{"formula": "Ta5W5Mo2", "sg": "P4/mmm", "xc": "r²SCAN, harmonic", "frequency of the lowest-lying optic mode at the Brillouin-zone centre (r²SCAN, imaginary taken as negative) [cm^-1]": 37, "highest optical phonon frequency at the Gamma point calculated with r2SCAN without LO/TO splitting [cm^-1]": 244, "lowest cell-doubling phonon frequency (r2SCAN, negative if imaginary) [cm^-1]": 18, "wavenumber of the largest imaginary mode at the r²SCAN level (written as negative, 0 if absent) [cm^-1]": 0, "maximum phonon energy ħω_max (r²SCAN) [cm^-1]": 256, "first moment of the normalized r2SCAN phonon density of states [cm^-1]": 164}
{"formula": "K3LiIrO4", "sg": "C2/c", "xc": "harmonic phonons (r²SCAN, with PBEsol+U's Born charges)", "frequency of the lowest-lying optic mode at the Brillouin-zone centre (r²SCAN, imaginary taken as negative) [cm^-1]": 61, "highest optical phonon frequency at the Gamma point calculated with r2SCAN without LO/TO splitting [cm^-1]": 711, "lowest cell-doubling phonon frequency (r2SCAN, negative if imaginary) [cm^-1]": 27, "wavenumber of the largest imaginary mode at the r²SCAN level (written as negative, 0 if absent) [cm^-1]": 0, "maximum phonon energy ħω_max (r²SCAN) [cm^-1]": 716, "first moment of the normalized r2SCAN phonon density of states [cm^-1]": 285}
{"formula": "half-Heusler SnPtHf", "case": "element: Pt", "xc": "r²SCAN+rVV10, harmonic", "frequency of the lowest-lying optic mode at the Brillouin-zone centre (r²SCAN, imaginary taken as negative) [cm^-1]": 157, "highest optical phonon frequency at the Gamma point calculated with r2SCAN without LO/TO splitting [cm^-1]": 175, "lowest cell-doubling phonon frequency (r2SCAN, negative if imaginary) [cm^-1]": 79, "wavenumber of the largest imaginary mode at the r²SCAN level (written as negative, 0 if absent) [cm^-1]": 0, "maximum phonon energy ħω_max (r²SCAN) [cm^-1]": 197, "first moment of the normalized r2SCAN phonon density of states [cm^-1]": 139}
{"formula": "ZrHf4C4", "sg": "No. 12", "xc": "r²SCAN, harmonic", "frequency of the lowest-lying optic mode at the Brillouin-zone centre (r²SCAN, imaginary taken as negative) [cm^-1]": 122, "highest optical phonon frequency at the Gamma point calculated with r2SCAN without LO/TO splitting [cm^-1]": 658, "lowest cell-doubling phonon frequency (r2SCAN, negative if imaginary) [cm^-1]": 69, "wavenumber of the largest imaginary mode at the r²SCAN level (written as negative, 0 if absent) [cm^-1]": 0, "maximum phonon energy ħω_max (r²SCAN) [cm^-1]": 658, "first moment of the normalized r2SCAN phonon density of states [cm^-1]": 340}
{"formula": "AlAg3", "sg": "No. 194", "xc": "r²SCAN, harmonic", "frequency of the lowest-lying optic mode at the Brillouin-zone centre (r²SCAN, imaginary taken as negative) [cm^-1]": 45, "highest optical phonon frequency at the Gamma point calculated with r2SCAN without LO/TO splitting [cm^-1]": 222, "lowest cell-doubling phonon frequency (r2SCAN, negative if imaginary) [cm^-1]": 41, "wavenumber of the largest imaginary mode at the r²SCAN level (written as negative, 0 if absent) [cm^-1]": 0, "maximum phonon energy ħω_max (r²SCAN) [cm^-1]": 222, "first moment of the normalized r2SCAN phonon density of states [cm^-1]": 127}
{"formula": "Nd6C3F2", "sg": "No. 12", "case": "element: F", "xc": "r²SCAN, harmonic", "frequency of the lowest-lying optic mode at the Brillouin-zone centre (r²SCAN, imaginary taken as negative) [cm^-1]": 99, "highest optical phonon frequency at the Gamma point calculated with r2SCAN without LO/TO splitting [cm^-1]": 429, "lowest cell-doubling phonon frequency (r2SCAN, negative if imaginary) [cm^-1]": 38, "wavenumber of the largest imaginary mode at the r²SCAN level (written as negative, 0 if absent) [cm^-1]": 0, "maximum phonon energy ħω_max (r²SCAN) [cm^-1]": 472, "first moment of the normalized r2SCAN phonon density of states [cm^-1]": 198}
{"formula": "PbTi2O5", "sg": "Pmmn", "xc": "r²SCAN, harmonic", "frequency of the lowest-lying optic mode at the Brillouin-zone centre (r²SCAN, imaginary taken as negative) [cm^-1]": 33, "highest optical phonon frequency at the Gamma point calculated with r2SCAN without LO/TO splitting [cm^-1]": 870, "lowest cell-doubling phonon frequency (r2SCAN, negative if imaginary) [cm^-1]": 8, "wavenumber of the largest imaginary mode at the r²SCAN level (written as negative, 0 if absent) [cm^-1]": 0, "maximum phonon energy ħω_max (r²SCAN) [cm^-1]": 950, "first moment of the normalized r2SCAN phonon density of states [cm^-1]": 350}
{"formula": "pyrochlore Ta2Cd2O7", "case": "element: Cd", "xc": "r²SCAN, harmonic", "frequency of the lowest-lying optic mode at the Brillouin-zone centre (r²SCAN, imaginary taken as negative) [cm^-1]": 42, "highest optical phonon frequency at the Gamma point calculated with r2SCAN without LO/TO splitting [cm^-1]": 921, "lowest cell-doubling phonon frequency (r2SCAN, negative if imaginary) [cm^-1]": 33, "wavenumber of the largest imaginary mode at the r²SCAN level (written as negative, 0 if absent) [cm^-1]": 0, "maximum phonon energy ħω_max (r²SCAN) [cm^-1]": 927, "first moment of the normalized r2SCAN phonon density of states [cm^-1]": 316}
{"formula": "CrAg2F8", "sg": "No. 2", "xc": "harmonic phonons (r²SCAN, with PBEsol+U's Born charges)", "frequency of the lowest-lying optic mode at the Brillouin-zone centre (r²SCAN, imaginary taken as negative) [cm^-1]": 64, "highest optical phonon frequency at the Gamma point calculated with r2SCAN without LO/TO splitting [cm^-1]": 702, "lowest cell-doubling phonon frequency (r2SCAN, negative if imaginary) [cm^-1]": 6, "wavenumber of the largest imaginary mode at the r²SCAN level (written as negative, 0 if absent) [cm^-1]": 0, "maximum phonon energy ħω_max (r²SCAN) [cm^-1]": 742, "first moment of the normalized r2SCAN phonon density of states [cm^-1]": 270}
{"formula": "InMoZr2", "sg": "No. 123", "xc": "r²SCAN, harmonic", "frequency of the lowest-lying optic mode at the Brillouin-zone centre (r²SCAN, imaginary taken as negative) [cm^-1]": 117, "highest optical phonon frequency at the Gamma point calculated with r2SCAN without LO/TO splitting [cm^-1]": 226, "lowest cell-doubling phonon frequency (r2SCAN, negative if imaginary) [cm^-1]": 42, "wavenumber of the largest imaginary mode at the r²SCAN level (written as negative, 0 if absent) [cm^-1]": 0, "maximum phonon energy ħω_max (r²SCAN) [cm^-1]": 229, "first moment of the normalized r2SCAN phonon density of states [cm^-1]": 148}
{"formula": "Zn4YCa", "sg": "No. 71", "xc": "r²SCAN, harmonic", "frequency of the lowest-lying optic mode at the Brillouin-zone centre (r²SCAN, imaginary taken as negative) [cm^-1]": -46, "highest optical phonon frequency at the Gamma point calculated with r2SCAN without LO/TO splitting [cm^-1]": 209, "lowest cell-doubling phonon frequency (r2SCAN, negative if imaginary) [cm^-1]": -35, "wavenumber of the largest imaginary mode at the r²SCAN level (written as negative, 0 if absent) [cm^-1]": -46, "maximum phonon energy ħω_max (r²SCAN) [cm^-1]": 219}
{"formula": "orthorhombic TaLaO4", "xc": "r²SCAN, harmonic", "frequency of the lowest-lying optic mode at the Brillouin-zone centre (r²SCAN, imaginary taken as negative) [cm^-1]": 54, "highest optical phonon frequency at the Gamma point calculated with r2SCAN without LO/TO splitting [cm^-1]": 828, "lowest cell-doubling phonon frequency (r2SCAN, negative if imaginary) [cm^-1]": -23, "wavenumber of the largest imaginary mode at the r²SCAN level (written as negative, 0 if absent) [cm^-1]": -23, "maximum phonon energy ħω_max (r²SCAN) [cm^-1]": 901, "experimental value": "TaLaO4 (P21/c): highest zone-centre phonon 832 cm⁻¹ (polycrystal, 97.5% dense, infrared reflectivity fit)"}
{"formula": "MgB2O4", "sg": "No. 60", "xc": "r²SCAN, harmonic", "frequency of the lowest-lying optic mode at the Brillouin-zone centre (r²SCAN, imaginary taken as negative) [cm^-1]": 90, "highest optical phonon frequency at the Gamma point calculated with r2SCAN without LO/TO splitting [cm^-1]": 1595, "lowest cell-doubling phonon frequency (r2SCAN, negative if imaginary) [cm^-1]": 43, "wavenumber of the largest imaginary mode at the r²SCAN level (written as negative, 0 if absent) [cm^-1]": 0, "maximum phonon energy ħω_max (r²SCAN) [cm^-1]": 1595, "first moment of the normalized r2SCAN phonon density of states [cm^-1]": 615}
{"formula": "Cd2TeO5", "sg": "C2/c", "xc": "r²SCAN, harmonic", "frequency of the lowest-lying optic mode at the Brillouin-zone centre (r²SCAN, imaginary taken as negative) [cm^-1]": 43, "highest optical phonon frequency at the Gamma point calculated with r2SCAN without LO/TO splitting [cm^-1]": 771, "lowest cell-doubling phonon frequency (r2SCAN, negative if imaginary) [cm^-1]": -21, "wavenumber of the largest imaginary mode at the r²SCAN level (written as negative, 0 if absent) [cm^-1]": -21, "maximum phonon energy ħω_max (r²SCAN) [cm^-1]": 773}
{"formula": "NiAg2Sr2O2Se2", "sg": "No. 139", "xc": "harmonic phonons (r²SCAN, with PBEsol+U's Born charges)", "frequency of the lowest-lying optic mode at the Brillouin-zone centre (r²SCAN, imaginary taken as negative) [cm^-1]": 23, "highest optical phonon frequency at the Gamma point calculated with r2SCAN without LO/TO splitting [cm^-1]": 445, "lowest cell-doubling phonon frequency (r2SCAN, negative if imaginary) [cm^-1]": 24, "wavenumber of the largest imaginary mode at the r²SCAN level (written as negative, 0 if absent) [cm^-1]": -16, "maximum phonon energy ħω_max (r²SCAN) [cm^-1]": 525}
{"formula": "SnZnCuAgTe4", "sg": "No. 82", "case": "element: Cu", "xc": "r²SCAN, harmonic", "frequency of the lowest-lying optic mode at the Brillouin-zone centre (r²SCAN, imaginary taken as negative) [cm^-1]": 42, "highest optical phonon frequency at the Gamma point calculated with r2SCAN without LO/TO splitting [cm^-1]": 177, "lowest cell-doubling phonon frequency (r2SCAN, negative if imaginary) [cm^-1]": 32, "wavenumber of the largest imaginary mode at the r²SCAN level (written as negative, 0 if absent) [cm^-1]": 0, "maximum phonon energy ħω_max (r²SCAN) [cm^-1]": 184, "first moment of the normalized r2SCAN phonon density of states [cm^-1]": 112}
{"formula": "V2TiO7", "sg": "No. 205", "xc": "r²SCAN, harmonic", "frequency of the lowest-lying optic mode at the Brillouin-zone centre (r²SCAN, imaginary taken as negative) [cm^-1]": 67, "highest optical phonon frequency at the Gamma point calculated with r2SCAN without LO/TO splitting [cm^-1]": 1049, "lowest cell-doubling phonon frequency (r2SCAN, negative if imaginary) [cm^-1]": 1, "wavenumber of the largest imaginary mode at the r²SCAN level (written as negative, 0 if absent) [cm^-1]": 0, "maximum phonon energy ħω_max (r²SCAN) [cm^-1]": 1050, "first moment of the normalized r2SCAN phonon density of states [cm^-1]": 395}
{"formula": "Mo2BC", "sg": "No. 63", "xc": "r²SCAN, harmonic", "frequency of the lowest-lying optic mode at the Brillouin-zone centre (r²SCAN, imaginary taken as negative) [cm^-1]": 148, "highest optical phonon frequency at the Gamma point calculated with r2SCAN without LO/TO splitting [cm^-1]": 762, "lowest cell-doubling phonon frequency (r2SCAN, negative if imaginary) [cm^-1]": 83, "wavenumber of the largest imaginary mode at the r²SCAN level (written as negative, 0 if absent) [cm^-1]": 0, "maximum phonon energy ħω_max (r²SCAN) [cm^-1]": 771, "first moment of the normalized r2SCAN phonon density of states [cm^-1]": 390}
{"formula": "SrW4O12", "sg": "Im-3m", "xc": "r²SCAN+rVV10, harmonic", "frequency of the lowest-lying optic mode at the Brillouin-zone centre (r²SCAN, imaginary taken as negative) [cm^-1]": 41, "highest optical phonon frequency at the Gamma point calculated with r2SCAN without LO/TO splitting [cm^-1]": 917, "lowest cell-doubling phonon frequency (r2SCAN, negative if imaginary) [cm^-1]": 42, "wavenumber of the largest imaginary mode at the r²SCAN level (written as negative, 0 if absent) [cm^-1]": 0, "maximum phonon energy ħω_max (r²SCAN) [cm^-1]": 989, "first moment of the normalized r2SCAN phonon density of states [cm^-1]": 377}
{"formula": "Bi2GeO5", "sg": "No. 36", "xc": "r²SCAN+rVV10, harmonic", "frequency of the lowest-lying optic mode at the Brillouin-zone centre (r²SCAN, imaginary taken as negative) [cm^-1]": 59, "highest optical phonon frequency at the Gamma point calculated with r2SCAN without LO/TO splitting [cm^-1]": 850, "lowest cell-doubling phonon frequency (r2SCAN, negative if imaginary) [cm^-1]": 29, "wavenumber of the largest imaginary mode at the r²SCAN level (written as negative, 0 if absent) [cm^-1]": 0, "maximum phonon energy ħω_max (r²SCAN) [cm^-1]": 859, "first moment of the normalized r2SCAN phonon density of states [cm^-1]": 317}
{"formula": "TiSc2N2", "sg": "No. 71", "xc": "r²SCAN, harmonic", "frequency of the lowest-lying optic mode at the Brillouin-zone centre (r²SCAN, imaginary taken as negative) [cm^-1]": 215, "highest optical phonon frequency at the Gamma point calculated with r2SCAN without LO/TO splitting [cm^-1]": 560, "lowest cell-doubling phonon frequency (r2SCAN, negative if imaginary) [cm^-1]": 110, "wavenumber of the largest imaginary mode at the r²SCAN level (written as negative, 0 if absent) [cm^-1]": 0, "maximum phonon energy ħω_max (r²SCAN) [cm^-1]": 560, "first moment of the normalized r2SCAN phonon density of states [cm^-1]": 342}
{"formula": "Cu3BSe4", "sg": "No. 121", "xc": "r²SCAN, harmonic", "frequency of the lowest-lying optic mode at the Brillouin-zone centre (r²SCAN, imaginary taken as negative) [cm^-1]": 81, "highest optical phonon frequency at the Gamma point calculated with r2SCAN without LO/TO splitting [cm^-1]": 546, "lowest cell-doubling phonon frequency (r2SCAN, negative if imaginary) [cm^-1]": 58, "wavenumber of the largest imaginary mode at the r²SCAN level (written as negative, 0 if absent) [cm^-1]": 0, "maximum phonon energy ħω_max (r²SCAN) [cm^-1]": 546, "first moment of the normalized r2SCAN phonon density of states [cm^-1]": 203}
{"formula": "Zr2As3Se", "sg": "P4mm", "xc": "r²SCAN, harmonic", "frequency of the lowest-lying optic mode at the Brillouin-zone centre (r²SCAN, imaginary taken as negative) [cm^-1]": 104, "highest optical phonon frequency at the Gamma point calculated with r2SCAN without LO/TO splitting [cm^-1]": 235, "lowest cell-doubling phonon frequency (r2SCAN, negative if imaginary) [cm^-1]": 55, "wavenumber of the largest imaginary mode at the r²SCAN level (written as negative, 0 if absent) [cm^-1]": 0, "maximum phonon energy ħω_max (r²SCAN) [cm^-1]": 235, "first moment of the normalized r2SCAN phonon density of states [cm^-1]": 163}
{"formula": "NiNb2Si2", "sg": "No. 12", "xc": "r²SCAN, harmonic", "frequency of the lowest-lying optic mode at the Brillouin-zone centre (r²SCAN, imaginary taken as negative) [cm^-1]": 133, "highest optical phonon frequency at the Gamma point calculated with r2SCAN without LO/TO splitting [cm^-1]": 491, "lowest cell-doubling phonon frequency (r2SCAN, negative if imaginary) [cm^-1]": 75, "wavenumber of the largest imaginary mode at the r²SCAN level (written as negative, 0 if absent) [cm^-1]": 0, "maximum phonon energy ħω_max (r²SCAN) [cm^-1]": 497, "first moment of the normalized r2SCAN phonon density of states [cm^-1]": 264}
{"formula": "AlAuTe2", "sg": "No. 122", "case": "element: Au", "xc": "r²SCAN+rVV10, harmonic", "frequency of the lowest-lying optic mode at the Brillouin-zone centre (r²SCAN, imaginary taken as negative) [cm^-1]": 18, "highest optical phonon frequency at the Gamma point calculated with r2SCAN without LO/TO splitting [cm^-1]": 316, "lowest cell-doubling phonon frequency (r2SCAN, negative if imaginary) [cm^-1]": 14, "wavenumber of the largest imaginary mode at the r²SCAN level (written as negative, 0 if absent) [cm^-1]": 0, "maximum phonon energy ħω_max (r²SCAN) [cm^-1]": 327, "first moment of the normalized r2SCAN phonon density of states [cm^-1]": 140}
{"formula": "Sc5N4", "sg": "No. 12", "xc": "r²SCAN, harmonic", "frequency of the lowest-lying optic mode at the Brillouin-zone centre (r²SCAN, imaginary taken as negative) [cm^-1]": 207, "highest optical phonon frequency at the Gamma point calculated with r2SCAN without LO/TO splitting [cm^-1]": 584, "lowest cell-doubling phonon frequency (r2SCAN, negative if imaginary) [cm^-1]": 114, "wavenumber of the largest imaginary mode at the r²SCAN level (written as negative, 0 if absent) [cm^-1]": 0, "maximum phonon energy ħω_max (r²SCAN) [cm^-1]": 587, "first moment of the normalized r2SCAN phonon density of states [cm^-1]": 361}
{"formula": "Ta2ZrN", "sg": "No. 139", "xc": "r²SCAN, harmonic", "frequency of the lowest-lying optic mode at the Brillouin-zone centre (r²SCAN, imaginary taken as negative) [cm^-1]": 138, "highest optical phonon frequency at the Gamma point calculated with r2SCAN without LO/TO splitting [cm^-1]": 577, "lowest cell-doubling phonon frequency (r2SCAN, negative if imaginary) [cm^-1]": 75, "wavenumber of the largest imaginary mode at the r²SCAN level (written as negative, 0 if absent) [cm^-1]": 0, "maximum phonon energy ħω_max (r²SCAN) [cm^-1]": 646, "first moment of the normalized r2SCAN phonon density of states [cm^-1]": 245}
{"formula": "BaMg5O6", "sg": "C2/m", "xc": "r²SCAN, harmonic", "frequency of the lowest-lying optic mode at the Brillouin-zone centre (r²SCAN, imaginary taken as negative) [cm^-1]": -130, "highest optical phonon frequency at the Gamma point calculated with r2SCAN without LO/TO splitting [cm^-1]": 596, "lowest cell-doubling phonon frequency (r2SCAN, negative if imaginary) [cm^-1]": -127, "wavenumber of the largest imaginary mode at the r²SCAN level (written as negative, 0 if absent) [cm^-1]": -130, "maximum phonon energy ħω_max (r²SCAN) [cm^-1]": 697}
{"formula": "K3Hg11", "sg": "Immm", "xc": "r²SCAN+rVV10, harmonic", "frequency of the lowest-lying optic mode at the Brillouin-zone centre (r²SCAN, imaginary taken as negative) [cm^-1]": -15, "highest optical phonon frequency at the Gamma point calculated with r2SCAN without LO/TO splitting [cm^-1]": 125, "lowest cell-doubling phonon frequency (r2SCAN, negative if imaginary) [cm^-1]": -11, "maximum phonon energy ħω_max (r²SCAN) [cm^-1]": 128}
{"formula": "BaSbTe3", "sg": "No. 19", "xc": "r²SCAN, harmonic", "frequency of the lowest-lying optic mode at the Brillouin-zone centre (r²SCAN, imaginary taken as negative) [cm^-1]": 20, "highest optical phonon frequency at the Gamma point calculated with r2SCAN without LO/TO splitting [cm^-1]": 160, "lowest cell-doubling phonon frequency (r2SCAN, negative if imaginary) [cm^-1]": -18, "wavenumber of the largest imaginary mode at the r²SCAN level (written as negative, 0 if absent) [cm^-1]": -18, "maximum phonon energy ħω_max (r²SCAN) [cm^-1]": 165}
{"formula": "Sb2AsS2", "sg": "No. 12", "xc": "r²SCAN+D4, harmonic", "frequency of the lowest-lying optic mode at the Brillouin-zone centre (r²SCAN, imaginary taken as negative) [cm^-1]": 24, "highest optical phonon frequency at the Gamma point calculated with r2SCAN without LO/TO splitting [cm^-1]": 329, "lowest cell-doubling phonon frequency (r2SCAN, negative if imaginary) [cm^-1]": -25, "wavenumber of the largest imaginary mode at the r²SCAN level (written as negative, 0 if absent) [cm^-1]": -25, "maximum phonon energy ħω_max (r²SCAN) [cm^-1]": 356}
{"formula": "ScTe5", "sg": "Cmcm", "xc": "r²SCAN+rVV10, harmonic", "frequency of the lowest-lying optic mode at the Brillouin-zone centre (r²SCAN, imaginary taken as negative) [cm^-1]": 25, "highest optical phonon frequency at the Gamma point calculated with r2SCAN without LO/TO splitting [cm^-1]": 249, "lowest cell-doubling phonon frequency (r2SCAN, negative if imaginary) [cm^-1]": 7, "wavenumber of the largest imaginary mode at the r²SCAN level (written as negative, 0 if absent) [cm^-1]": 0, "maximum phonon energy ħω_max (r²SCAN) [cm^-1]": 249, "first moment of the normalized r2SCAN phonon density of states [cm^-1]": 108}